gamma-TiAl (P4/mmm); PBEsol; ΔE_f -0.40 eV/atom; vs expt.: formation enthalpy = -72.7 kJ/mol
K2AgTaS4 (Fddd); r2SCAN+rVV10; ΔE_f -1.18 eV/atom